DFT results

compound; space group; case; lab value; theory; remark; result
fluorite-type PtAl2; -; +2% biaxial strain in (001), no Poisson relaxation; -; RPBE; -; "density of states within about 0.2 eV of the Fermi level 0.414 states/eV per atom; mean Fermi velocity 9.689 10⁵ m/s; energy relative to the unstrained cell 11.87 meV/atom; mean in-plane stress, positive in tension 4.947 GPa"
NiAs-type MoN; P6_3/mmc, #194; (0001)-plane biaxial strain: +0.5%; -; DFT-PBEsol; -; "density of states within about 0.2 eV of the Fermi level 0.464 states/eV per atom; mean Fermi velocity 6.976 10⁵ m/s; energy relative to the unstrained cell 1.000 meV/atom; mean in-plane stress, positive in tension 3.312 GPa"
PtSeTe; P3m1; at 1.5 GPa; -; DFT-PBE; -; "density of states within about 0.2 eV of the Fermi level 0.333 states/eV per atom; mean Fermi velocity 5.292 10⁵ m/s"
CoPt2NiSi4; Pm, #6; -; -; DFT (LDA); -; density of states within about 0.2 eV of the Fermi level 0.307 states/eV per atom
Cu2AgAl; Fm-3m, #225; -; -; DFT-PBEsol; -; "density of states within about 0.2 eV of the Fermi level 0.263 states/eV per atom; mean Fermi velocity 12.53 10⁵ m/s; shear modulus (Hill average) 24.22 GPa; Young's modulus (Hill average) 68.66 GPa; elastic constant C11 139.8 GPa; elastic constant C12 138.4 GPa"
CsCl-type AuZn; -; at 12 GPa; -; DFT-PBE; -; "density of states within about 0.2 eV of the Fermi level 0.227 states/eV per atom; mean Fermi velocity 14.93 10⁵ m/s"
NiFe; R-3m, #166; -; NiFe (alloy, Fm-3m): ordered moment 2.6 μB (for Fe, neutron diffuse scattering); DFT-PBE; -; "density of states within about 0.2 eV of the Fermi level 0.909 states/eV per atom; mean Fermi velocity 3.448 10⁵ m/s; spin polarisation near the Fermi level -61.66 %; largest spin moment on one atom 2.550 μB"
CoNi2Ge6; I4/mmm; -; -; r²SCAN+rVV10; -; density of states within about 0.2 eV of the Fermi level 0.293 states/eV per atom
Pt2Ni2GeSi3; Pm; +1.5% uniaxial strain along [010]; -; DFT-r2SCAN; -; density of states within about 0.2 eV of the Fermi level 0.218 states/eV per atom
Ba2SbI; P4/mmm; +2.4% biaxial strain in the (001) plane, other dimensions held; -; revPBE+D3(BJ); doubtful; density of states within about 0.2 eV of the Fermi level 0.068 states/eV per atom
LiPtCu; Imma, #74; -; -; DFT (LDA); -; density of states within about 0.2 eV of the Fermi level 0.381 states/eV per atom
MgIn; R-3m, #166; -; -; DFT-r2SCAN; -; "density of states within about 0.2 eV of the Fermi level 0.358 states/eV per atom; mean Fermi velocity 12.53 10⁵ m/s"